With HSEsol, we obtain for dicobalt arsenide [I4/mmm, tetragonal] (remark: doubtful) an average DOS within approximately ±0.4 eV of the Fermi level of 0.310 states/eV per atom.

With DFT-PBEsol, we obtain for Fe6CoSi [P4/mmm] (+1.5% biaxial strain in the (110) plane) an out-of-plane strain normal to (110) of -1.801 %.

With vdW-DF-C09, we obtain for AgGaGeSe4 [I-4, tetragonal] a θD from the mean sound velocity of 218.4 K.

With DFT-PBEsol, we obtain for TiRu2MoN4 [P-3m1, trigonal] (at 6 gigapascals) an average DOS within approximately ±0.2 eV of the Fermi level of 0.758 states/eV per atom.

Calculations on α-lithium nitride with mBJ yield a strong-absorption onset (α = 10 μm⁻¹) of 3.170 eV, a R(589 nm) of 13.26 %, a real refractive index (589 nm) of 2.145, an Im(ñ) at 589 nm of 0.000, a real refractive index (193 nm) of 1.101 and an Im(ñ) at 193 nm of 0.418. Experimentally, Li3N (P6/mmm) has a refractive index of 2.12 (at 589 nm, only one index listed).

Calculations on NpP [P63/mmc] with LDA+U yield a magnetization M of 1.8 μB per atom.

Calculations on Zr6InBi [Pm-3, cubic] with PET-MAD-S 1.6 (machine-learned potential) yield an incompressibility of 92 GPa.

Calculations on YCu2AlGa [I4mm] with DFT-r2SCAN yield an average DOS within approximately ±0.2 eV of the Fermi level of 0.475 states/eV per atom.

Calculations on Lu2Cu2SrPbTe6 [Amm2, orthorhombic] with DFT-r2SCAN yield a hole effective mass mh* harmonically averaged over directions of 0.657 m_e.

With DFT-HSE06, we obtain for chalcopyrite copper aluminium diselenide (+0.5% axial strain in the [001] direction) an atomic volume of 22 A^3/atom. Experimentally, unstrained CuAlSe2 (I-42d) has a volume of 21.54 Å³/atom (diffraction).

With DFT-PBEsol, we obtain for V3Fe2Co3 [Pm] (remark: doubtful) a mean bond length between the V site and its 12 nearest neighbours of 2.590 Å.

With BEEF-vdW, we obtain for Ga7As6Sb [R3m, rhombohedral] (+2% equibiaxial strain in (0001)) an E(ε) − E(0) of 7.240 meV per atom and a ⟨σ∥⟩ (tension positive) of 2.331 GPa.

Calculations on NpCo2 [Fd-3m, cubic] (+2.25% (001) biaxial strain, out-of-plane dimension fixed) with DFT-r2SCAN (remark: doubtful) yield a theoretical band gap Eg of 0.0 eV.

With PBE0, we obtain for zinc metasilicate [R-3c, rhombohedral] a theoretical direct band gap of 6.515 eV.

With r2SCAN+rVV10, we obtain for NiN4H6O4 [C2/m, monoclinic] (at 6 gigapascals) a unit-cell edge length a of 6.001 Å, a unit cell dimension b of 8.166 Å, a lattice constant c of 4.454 Å, a crystal density of 2.813 g/cm³, an average nearest-neighbor distance of 1.168 Å and a min. Ni–1NN distance of 1.872 Å.

With GW (G0W0@r2SCAN), we obtain for Si7Ge2Sn5 [R3m, rhombohedral] (at 2 gigapascals) a theoretical band gap Eg of 0.6 eV.